Calculated properties

Compound, Symmetry, System, Method, Remark, Result, experiment
Ti3Ta3Al2C4, P-3m1, -0.8% (11-20) biaxial strain, PBEsol, -, density of states within about 0.4 eV of the Fermi level 0.290 states/eV per atom, -
La2Mn3Ag9, C222, -, PBE, -, largest spin moment on one atom 4.080 μB, -
InGaPAs, Pmm2, -, PET-OMat-S (machine-learned potential), -, lowest optical phonon at the zone centre (negative if imaginary) 68.35 cm⁻¹, -
La2Ni2GaAs, Imm2, +1.5% (001) biaxial strain, SevenNet-0 (machine-learned potential), -, volume 21.5 Å³/atom, -
hexagonal Ni2In, P63/mmc, -, optB88-vdW, -, density of states within about 0.2 eV of the Fermi level 0.725 states/eV per atom, -
Sm-type Li, -, [0001] axis strained uniaxially by +2%, PBEsol, without LO-TO splitting, highest zone-center phonon frequency 266 cm-1, -
In2GaAlO6, R3, -1.2% biaxial strain in the (0001) plane, PBEsol, -, "energy relative to the unstrained cell 4.219 meV/atom; mean in-plane stress, positive in tension -4.950 GPa", -
Ti2NbTa2C5, R3m, -1.5% uniaxial strain along [0001], r2SCAN, -, mean transverse strain 0.346 %, -
Li2HfO3, C2/m, "ε_biax = +3% in the (001) plane, all other strains zero", PET-OMAD-S (machine-learned potential), -, "energy relative to the unstrained cell 18.62 meV/atom; mean in-plane stress, positive in tension 8.737 GPa", -
RuBr3, P63/mcm, -2.4% (0001) biaxial strain, r2SCAN+D3(BJ), -, lattice constant a 6.300 Å; lattice constant c 5.843 Å; density 5.636 g/cm³; mean distance to the nearest neighbour 2.493 Å; shortest distance from Ru to its first shell of neighbours 2.493 Å; longest distance from Ru to its first shell of neighbours 2.493 Å, "unstrained RuBr3 (P63/mcm): a = 6.487, c = 5.859 Å (293 K, diffraction); unstrained RuBr3 (hexagonal, P63/mcm): density 5.3 g/cm³"
SnSe2, Ibam, [100] axis strained uniaxially by +1%, LDA, -, calculated smallest direct gap 0.995 eV, "unstrained SnSe2 (CdI2 type, P-3m1): smallest direct gap 1.97 eV (single crystal, 77 K, allowed direct transitions, optical absorption edge)"
ordered Ga0.5Al0.5As, P3m1, -, PBEsol, doubtful, mean electronic relative permittivity 11.53; long-wavelength refractive index (mean over directions) 3.396, -
AgTe3, Im-3m, [111] axis strained uniaxially by -1.5%, MACE-MPA-0 (machine-learned potential), -, volume 28.9 Å³/atom, unstrained AgTe3 (R3m): volume 28.44 Å³/atom (diffraction)
zincblende CdSe, F-43m, -, PBEsol, -, formation energy -0.56 eV/atom, "CdSe (α, P63mc): formation enthalpy -142.6 kJ/mol (298.15 K, Knudsen/torsion effusion)"
MnZn3, P4/mmm, +2.25% (100) biaxial strain, PBEsol, -, net magnetic moment 0.00 μB/atom, -
La2ZnHfO6, Fm-3m, -, LDA, doubtful, hole mass (harmonic mean over directions) 0.743 m_e, -